First-principles data

HSE06@PBE predicts that a (110) slab of Ba2AgSb (Fm-3m, cubic) (film 8.9 angstroms in thickness) (remark: doubtful: the step to a band edge, which was taken from another method's bands, may not hold here) has a valence band maximum below the vacuum level of 3.1 eV.
DFT-PBEsol predicts that the (110) surface of CsCl-type CsI (Pm-3m) (9.6 Å film) has a valence band maximum below the vacuum level of 4.9 eV. Experimentally, CsI (Pm-3m) has an ionisation energy of 6.4 eV (photoemission threshold).
DFT-PBE gives the (11-20) surface of SnSi2Ge3 (P3m1) (8.2 Å film, hydrogen-capped) a valence band maximum below the vacuum level of 4.6 eV.
DFT (LDA) predicts that a free-standing 2D crystal of ScBiSb2Te6 (Cm, monoclinic) (1 layer thick) (remark: doubtful) has a valence band maximum below the vacuum level of 5.7 eV.
PBE0@PBE predicts that a (100) slab of GeSiN2O (P21, monoclinic) (film 4.8 angstroms in thickness) has a valence band maximum below the vacuum level of 8.2 eV.
DFT-PBEsol gives a (11-20) slab of CdZnSSe (P3m1, trigonal) (film 8.1 angstroms in thickness) a valence band maximum below the vacuum level of 6.0 eV.
DFT-PBEsol gives the (11-20) surface of InBP2 (R3m) (7.3 Å film) a valence band maximum below the vacuum level of 5.0 eV.
DFT-PBEsol gives a (001) slab of rock-salt tin selenide (Fm-3m, cubic) (film 8.9 angstroms in thickness) a valence band maximum below the vacuum level of 4.1 eV. Experimentally, SnSe (orthorhombic (GeS-type, Pnma)) has an ionisation energy of 4.92 eV ((100) face, XPS secondary cut-off).
DFT-PBE gives a free-standing 2D crystal of CrAlO2Cl2 (Pmm2, orthorhombic) (2 ML) (remark: doubtful) a valence band maximum below the vacuum level of 6.0 eV.
PBE+D3(BJ) predicts that a (100) slab of ordered Sn0.5Si0.5O2 (Pmn21, orthorhombic) (film 4.5 angstroms in thickness) (remark: doubtful: the cell's symmetry or starting geometry may have kept it from a lower structure) has a valence band maximum below the vacuum level of 6.9 eV.
DFT-PBE gives the (001) surface of rock-salt NaCl (Fm-3m) (5.6 Å film) a valence band maximum below the vacuum level of 6.8 eV. Experiment gives NaCl (Fm-3m) an ionisation energy of 8.54 eV (photoelectric threshold).
PBE0@PBE predicts that a (100) slab of TeSe5 (C2, monoclinic) (film 5.3 angstroms in thickness) has a valence band maximum below the vacuum level of 6.5 eV.
DFT-r2SCAN gives the (100) surface of rutile SnO2 (P42/mnm) (11.9 Å film) a valence band maximum below the vacuum level of 8.5 eV. In the lab, SnO2 (rutile, P42/mnm) shows an ionisation energy of 8.5 eV.
DFT-PBEsol gives a (11-20) slab of InAlS3 (R3c, rhombohedral) (film 12.6 angstroms in thickness) a valence band maximum below the vacuum level of 6.1 eV.
PBE+D3(BJ) predicts that a free-standing 2D crystal of MnBi2Te4 (R-3m, rhombohedral) (1 layer thick) has a valence band maximum below the vacuum level of 4.7 eV.
r²SCAN+rVV10 gives a free-standing 2D crystal of ZrPtSe2Te2 (Pm, monoclinic) (2 ML) (remark: doubtful) a valence band maximum below the vacuum level of 5.1 eV.